At the DFT (PBEsol) level, hexagonal SiO2 (No. 182) (+2.4% biaxial strain in the (0001) plane, other dimensions held) shows a conduction-band effective mass of 0.58 m₀. Measurements on SiO2 (amorphous) find an electron mass of 0.5 m_e (film, tunnelling effective mass, thermally grown thin oxide, Fowler-Nordheim tunnelling). According to HSE06 hybrid DFT, a nanosheet of HfS2 has a calculated VBM–CBM gap of 2.01 eV. According to DFT (PBEsol), hexagonal Ni2Cu3Al3 (No. 187) has a density of states N(E) averaged over approximately EF ± 0.2 eV of 0.490 states/eV per atom. According to LDA (VWN), hexagonal TaP (No. 187) (-0.75% biaxial strain in the (11-20) plane) has a density of states N(E) averaged over approximately EF ± 0.2 eV of 0.161 states/eV per atom and an avg. Fermi velocity vF of 4.109 10⁵ m/s. At the SevenNet-0 (machine-learned potential) level, orthorhombic Ca3In2Sb4 (No. 58) shows a cell volume per atom of 31.3 Å³/atom. At the r2SCAN meta-GGA level, orthorhombic Mg2TaSb3O12 (No. 35) shows a conduction-band effective mass of 0.45 m₀. According to DFT-LDA, cubic Hf4CN3 (No. 221) (+1% biaxial strain in the (001) plane, other dimensions held) has a density of states N(E) averaged over approximately EF ± 0.2 eV of 0.277 states/eV per atom. According to DFT (PBEsol), 4H-SiC (P63mc) (started as P63mc) (remark: doubtful: it includes the strain energy of another functional's geometry) has a total-energy difference E − E_P3m1 of -0.39 meV/atom. At the GW (G0W0 from PBEsol) level, trigonal LaYO3 (No. 164) (+1% biaxial strain in the (10-10) plane) shows a calculated VBM–CBM gap of 5.48 eV. At the GW (G0W0 from LDA) level, tetragonal RbNaHI (No. 99) shows a calculated VBM–CBM gap of 5.28 eV. According to r2SCAN meta-GGA, orthorhombic HfZr3O8 (No. 47) (remark: doubtful) has a direction-averaged hole mass mh (harmonic mean) of 0.709 m₀. At the DFT (PBEsol) level, orthorhombic Li2PdO2 (No. 71) (-2.25% uniaxial strain along [010]) shows a longest Li bond length in the first coordination shell of 2.047 Å and an average strain perpendicular to the loading direction of 0.450 %. At the PET-OMat-S (machine-learned potential) level, orthorhombic Mo2CoNi (No. 47) (remark: without LO-TO splitting) shows a highest optical phonon frequency at Γ of 238 cm⁻¹. According to SevenNet-l3i5 (machine-learned potential), monoclinic BiNbSb2O10 (No. 6) has a cell volume per atom of 14.7 Å³/atom. At the DFT (PBEsol) level, rhombohedral CdHgSSe (No. 160) shows a formation enthalpy of -0.37 eV atom⁻¹. According to DFT (PBEsol), a nanosheet of WSe2 has a mean in-plane stiffness (2D Young's modulus) of 126.1 N/m. At the PET-OMAD-S (machine-learned potential) level, cubic Mo (No. 229) (+1.6% biaxial strain in the (001) plane) shows a cell volume per atom of 15.6 Å³/atom. In the lab, unstrained Mo (Im-3m) shows a volume of 15.59 Å³/atom (diffraction). At the DFT (PBEsol) level, trigonal Sn3SeTe2 (No. 164) (at 8 GPa) (remark: without LO-TO splitting) shows a highest optical phonon frequency at Γ of 167 cm⁻¹. According to optB86b-vdW, GeS (R3m) (-4.5% biaxial strain in the (0001) plane) (remark: without LO-TO splitting) has a highest optical phonon frequency at Γ of 254 cm⁻¹. According to LAK, cubic SbAl3N4 (No. 215) has a cell volume per atom of 12.5 Å³/atom. At the DFT-LDA level, MoWSSe3 (P3m1) (+3% uniaxial strain along [0001]) shows a direction-averaged hole mass mh (harmonic mean) of 1.041 m₀. According to SevenNet-l3i5 (machine-learned potential), monoclinic CuFeV2O7 (No. 5) (+1.6% biaxial strain in the (010) plane) has a strain energy of 2.426 meV/atom and a half-trace of the in-plane stress tensor (compression negative) of 1.962 GPa. According to DFT (PBE), tetragonal Fe2Co2Pt3 (No. 107) has a cell volume per atom of 13.4 Å³/atom. At the r2SCAN meta-GGA level, orthorhombic Ga3PAs2 (No. 44) (remark: without LO-TO splitting) shows a highest optical phonon frequency at Γ of 359 cm⁻¹. According to DFT (PBEsol), orthorhombic Ta2NbWMo2 (No. 35) (-1% biaxial strain in the (100) plane) has a density of states N(E) averaged over approximately EF ± 0.2 eV of 0.651 states/eV per atom, a strain energy of 4.261 meV/atom and a half-trace of the in-plane stress tensor (compression negative) of -4.209 GPa. At the DFT (PBE) level, tetragonal SnBi2Te4 (No. 119) shows a lattice parameter along the a axis of 6.322 Å, a cell length c of 12.57 Å, a density of 6.918 g/cm³, an average nearest-neighbor distance ⟨dNN⟩ of 3.145 Å, a shortest Bi–X distance (X in the first shell) of 3.140 Å and a longest Bi bond length in the first coordination shell of 3.161 Å. In the lab, SnBi2Te4 (trigonal, R-3m) shows a density of 7.49 g/cm³ (calculated from lattice parameters). According to PET-OMat-S (machine-learned potential), a nanosheet of VSe2 (+1% uniaxial strain along a shortest lattice vector, other dimensions held) (remark: not the ground state) has a strain energy of 0.568 meV/atom and a uniaxial stress (tension positive) of 0.565 N/m. At the r2SCAN+D3(BJ) level, rhombohedral LiSr3TaO6 (No. 167) shows a cell volume per atom of 13.9 Å³/atom. According to DFT-LDA, cubic Ag2MnSi (No. 225) has a density of states N(E) averaged over approximately EF ± 0.2 eV of 0.381 states/eV per atom, an avg. Fermi velocity vF of 6.022 10⁵ m/s, a spin polarization near the Fermi level of -29.92 % and a largest on-site spin moment of 3.560 μB. According to DFT (PBEsol), rhombohedral GdScTe2 (No. 166) (-1.6% uniaxial strain along [1-100]) has a magnetization M of 1.69 μ_B/atom. At the MACE-MPA-0 (machine-learned potential) level, SnSi2Ge3 (Imm2) (-2% uniaxial strain along [010]) shows a strain energy of 2.670 meV/atom and a longitudinal stress in uniaxial tension (+) or compression (−) of -1.795 GPa. According to HSE06@PBE, a nanosheet of BiSbS3 has a valence band maximum below the vacuum level of 6.21 eV.